Computed values

r2SCAN run on PtMoTi2 in Fm-3m finished: cell volume per atom = 15.3 Å3/atom
r2SCAN run on Bi2Rh in Pa-3 finished: density ρ = 11.67 g cm⁻³, formation energy ΔEcp relative to the most competing phases = 106 meV per atom, E_coh = 3.45 eV per atom, total DOS at the Fermi energy = 0.83 per eV per atom; vs observed: Bi2Rh (arsenopyrite, P21/c): density 11.86 g/cm³ (298 K)
r2SCAN+rVV10, averaged at 300 K run on In2MgS4 in P-3m1 finished: average hole effective mass = 3.18 m_e
r2SCAN run on AlCsO2 in Fd-3m finished: cell volume per atom = 16.8 Å3/atom; vs observed: volume 16.60 Å³/atom (diffraction)
PBEsol run on Al2Zn2La in I4/mmm finished: ρ(300 K) for 8 nm × 8 nm wire = 32.4 μΩ·cm
r2SCAN+rVV10 run on HgI4 in C222 finished: net magnetization = 0.00 Bohr magnetons per atom
r2SCAN+rVV10 run on SrBr2 in Pnma finished: density ρ = 4.57 g cm⁻³, formation energy ΔEcp relative to the most competing phases = -829 meV per atom, E_coh = 4.06 eV per atom; vs observed: SrBr2 (P4/n): density 4216 kg/m³ (297 K), cohesive energy 3.83 eV per atom (heats of formation)
r2SCAN run on KNaNb2O6 in R3m finished: cell volume per atom = 12.7 Å3/atom
DD-RSH-CAM with spin-orbit coupling run on Ca2SeS in R-3m finished: computed bandgap difference (lowest direct − fundamental, DD-RSH-CAM) = 0.97 eV
r2SCAN, fully quasi-harmonic run on InS in Pnnm finished: r2SCAN full-QHA average linear CTE at room temperature = 7.3 ppm/K
r2SCAN run on PdLi2H4 in P42/mnm finished: density ρ = 3.14 g cm⁻³, formation energy ΔEcp relative to the most competing phases = 30 meV per atom
r2SCAN, for the best-conducting or the mean polarisation run on PtYSr in Pnma (remark: above a zero of ε1 at 1.03 eV that is too damped to count) finished: energy of the first plasmon for the polarisation of highest conductivity or averaged over polarisations = 2.83 eV
r2SCAN+D4 run on gamma-CuI in F-43m finished: E_f = -0.17 eV per atom; vs observed: formation enthalpy -67.8 kJ/mol (298.15 K)
r2SCAN+rVV10 run on Hg3As2O2F8 in P-1 finished: E_f = -1.76 eV per atom
Boltzmann equation in PET-MAD, on a structure that the potential relaxed and DFT didn't run on KYTe2O6 in P21/c, temperature: 300 finished: direction-averaged lattice thermal conductivity at room temperature from the phonon BTE with a machine-learning interatomic potential = 1.25 W m⁻¹ K⁻¹, lattice contribution to the thermal conductivity at room temperature, maximum over all directions (Boltzmann transport, machine-learnt potential) = 1.59 W m⁻¹ K⁻¹, lattice contribution to the thermal conductivity at room temperature, minimized over direction (Boltzmann equation, ML interatomic potential) = 1.03 W m⁻¹ K⁻¹, κph anisotropy ratio (max/min, 300 K, MLFF + BTE) = 1.54, MLIP-BTE average κ_lat at room temperature with no isotope scattering = 1.25 W m⁻¹ K⁻¹, average fractional linewidth Γ/ω at room temperature from the phonon BTE with an ML potential = 4.3 %
r2SCAN run on SrIF in Pnma finished: net magnetization = 0.00 Bohr magnetons per atom
PBEsol run on Ag3MgCa2 in R-3m finished: cell volume per atom = 22.1 Å3/atom
the Bethe-Salpeter equation (on r2SCAN's bands) run on β-CaB4O7, gap: G0W0 finished: Eb^BSE (lowest singlet exciton) = 1.397 eV, E(first bright exciton) − E(S1) = 0.000 meV, splitting between the lowest singlet and the first non-dark singlet = 0.000 meV, total oscillator strength of the lowest bright exciton = 0.28 per nm³, oscillator strength of the first bright exciton along its strongest polarization direction = 0.8 per nm³, exciton singlet–triplet splitting = 38.6 meV
phonons alone in PBEsol, at 300 K run on InCdRh2 in Fm-3m finished: electron mean free path at room temperature = 43.5 nm
r2SCAN run on β-TeI finished: r2SCAN starting-point direct band gap = 1.19 eV; vs observed: TeI (α, P-1): optical gap 1.0 eV (powder, diffuse reflectance)
r2SCAN run on NaBa2WO6H in Cm finished: density ρ = 6.35 g cm⁻³, E_coh = 5.51 eV per atom
r2SCAN run on MoCu2Se4 in I-42m finished: density ρ = 5.23 g cm⁻³, formation energy ΔEcp relative to the most competing phases = 1 meV per atom, E_coh = 3.79 eV per atom
r2SCAN+rVV10 run on LiCuSb2S4 in P21/m finished: cell volume per atom = 21.2 Å3/atom
r2SCAN run on ordered LiMg0.5Cd0.5 in Fm-3m finished: r2SCAN resistivity of a square wire of width 8 nm at room temperature = 17.4 μΩ·cm